First-principles data

In3PAsSb (space group Cm) (under biaxial strain of +0.75% in the (001) plane) was studied in PET-MAD-S 1.6 (machine-learned potential), where its E_strain equals 0.872 meV atom⁻¹ and its avg. in-plane stress (+ = tension) equals 0.612 GPa.
A sheet of GeSSe (on the lattice of HfSSe) was studied in optB88-vdW, where its calculated minimum direct energy gap equals 0.653 eV.
tungsten rhenium oxide (WReO6) (space group P4/mmm) (under biaxial strain of -3.6% in the (001) plane) was studied in DFT (PBE), where its electronic DOS in a window of about ±0.2 eV centered on the Fermi energy equals 0.162 states/eV per atom, its E_strain equals 82.82 meV atom⁻¹ and its avg. in-plane stress (+ = tension) equals -29.22 GPa.
PbZrO3 (lead zirconate) (space group Amm2) was studied in DFT (PBE), where its lattice parameter a equals 4.165 Å, its lattice parameter b equals 5.926 Å, its lattice parameter c equals 6.080 Å, its crystal density equals 7.666 g/cm^3 and its ⟨dNN⟩ equals 2.113 Å. Measurements on it find a = 4.134, b = 5.89, c = 5.897 Å (diffraction, on the paper's own axes). Measurements on PbZrO3 (Pbam) find a density of 8.3 g/cm³.
SiC4 (space group R3m) was studied in DFT (PBE), where its lattice parameter a equals 2.777 Å, its lattice parameter c equals 34.18 Å, its crystal density equals 3.322 g/cm^3, its ⟨dNN⟩ equals 1.618 Å, its shortest C–X distance (X in the first shell) equals 1.529 Å and its maximum first-shell C–neighbour separation r_max equals 1.854 Å.
Within MACE-MPA-0 (machine-learned potential), the Mn-Fe-Pt-Ni compound Mn2Fe3Pt4Ni3 (space group Amm2) is found to have a B0 of 172 GPa.
InB2AsSb2 (space group I-4m2) was studied in PET-MAD-S 1.6 (machine-learned potential), where its B0 equals 50 GPa.
potassium bismuth niobium oxide (K2BiNbO6) (space group Pmm2) was studied in DFT (PBEsol) (remark: without LO-TO splitting), where its highest optical phonon frequency at Γ equals 684 cm^-1.
Within mBJ, barium zirconium titanium oxide (Ba2ZrTiO6) (space group Pmm2) (under biaxial strain of +1% in the (010) plane) is found to have a calculated minimum direct energy gap of 3.597 eV.
potassium tantalum niobium oxide (K2TaNbO6) (space group R3m) (P = 4 GPa) was studied in r2SCAN meta-GGA, where its lattice parameter a equals 5.616 Å, its lattice parameter c equals 13.77 Å and its crystal density equals 5.936 g/cm^3.
GeBiSb3Te7 (space group P3m1) was studied in rev-vdW-DF2, where its mean atomic volume equals 32.0 Å3/atom.
CuFeSe2 (copper iron selenide) (space group P-42m) was studied in DFT (PBE), where its electronic DOS in a window of about ±0.4 eV centered on the Fermi energy equals 0.315 states/eV per atom and its largest local magnetic moment (spin contribution) equals 3.089 μB.
Within PBE+U, TiO2 (titanium dioxide) (space group Fd-3m) (under biaxial strain of +1.5% in the (001) plane) is found to have a mean atomic volume of 25.7 Å3/atom. Experimentally, unstrained TiO2 (P42/mnm) has a volume of 10.39 Å³/atom (300 K, diffraction).
Within GW (G0W0 from PBE), LiSbSe2 (space group Cm) (+3% biaxial strain in the (001) plane) (remark: doubtful: the step to a band edge, which was taken from another method's bands, may not hold here) is found to have a calculated minimum direct energy gap of 0.387 eV.
Within HSEsol, Al2PAs (space group R3m) is found to have a calculated energy band gap of 1.98 eV.
Within PET-OMat-S (machine-learned potential), Ga3Al3PAs5 (space group P3m1) (remark: without LO-TO splitting) is found to have a highest optical phonon frequency at Γ of 420 cm^-1.
Within r2SCAN+D3(BJ), WMo3S4Te4 (space group Pm) (under biaxial strain of +1% in the (001) plane) is found to have a mean atomic volume of 21.9 Å3/atom.
cubic CsPbCl3 (space group Pm-3m) was studied in HSE06@PBE, where its calculated energy band gap equals 2.63 eV.
the Au-Cd-In-Sn compound Au2CdInSn (space group P-6m2) was studied in DFT (PBEsol), where its electronic DOS in a window of about ±0.2 eV centered on the Fermi energy equals 0.352 states/eV per atom.
Pb3STe2 (space group Cmmm) was studied in DFT (PBEsol), where its energy difference ΔE with respect to the I4/mmm ordered configuration equals 13.87 meV atom⁻¹.
Within WC, the Sn-Al compound SnAl (space group P63/mmc) is found to have a mean atomic volume of 28.2 Å3/atom.
Cu2GePSb (space group P4mm) (using the Cu2GePAs cell parameters) was studied in WC, where its electronic DOS in a window of about ±0.2 eV centered on the Fermi energy equals 0.324 states/eV per atom.
AlB5N6 (space group Amm2) was studied in rev-vdW-DF2, where its mean atomic volume equals 9.9 Å3/atom.
Within PBE+D3(BJ), 1T-SnSe2 (space group P-3m1) (-1.5% biaxial strain in the (0001) plane) is found to have a mean atomic volume of 25.2 Å3/atom. Experimentally, unstrained SnSe2 (P-3m1) has a volume of 25.74 Å³/atom (diffraction).
Within DFT (PBEsol), the Ru-Ir compound RuIr (space group P-6m2) is found to have a mean atomic volume of 13.7 Å3/atom.
In4TeSe2S (space group P3m1) (-1.2% uniaxial strain along [1-100]) was studied in PBE+D3(BJ), where its mean atomic volume equals 29.7 Å3/atom.
Within Tersoff (force field), GeSi7 (space group P-43m) (under biaxial strain of -2.4% in the (001) plane) is found to have a frequency of the lowest Γ-point optical mode (negative values denote imaginary frequencies) of 194.8 cm^-1.
Co5Pd3Si2Ge2 (space group Pmm2) was studied in r2SCAN meta-GGA (remark: doubtful: it includes the strain energy of another functional's geometry), where its E_form equals -0.18 eV/atom.
Within r2SCAN meta-GGA, magnesium hafnium zirconium oxide (Mg2HfZrO6) (space group P4/mmm) (remark: doubtful: it includes the strain energy of another functional's geometry) is found to have an E_form of -2.83 eV/atom.
Within PBE+rVV10L, Hf2Zr2S7Se (space group Cm) (remark: doubtful: it includes the strain energy of another functional's geometry) is found to have an E_form of -1.58 eV/atom.
RuPt (space group P4/mmm) (-1.6% biaxial strain in the (001) plane) was studied in r2SCAN meta-GGA (remark: doubtful), where its E_strain equals 10.79 meV atom⁻¹.
Within AM05, tetragonal WSi2 (space group I4/mmm) (-2.25% biaxial strain in the (100) plane) is found to have an electronic DOS in a window of about ±0.2 eV centered on the Fermi energy of 0.093 states/eV per atom, an E_strain of 25.16 meV atom⁻¹ and an avg. in-plane stress (+ = tension) of -13.54 GPa.